How well do first-principles methods describe Rb2TiSi6O15 (Cc)?

Volume. Experiment gives 14.15 Å³/atom (diffraction). Calculations give 14.26 Å³/atom with r²SCAN.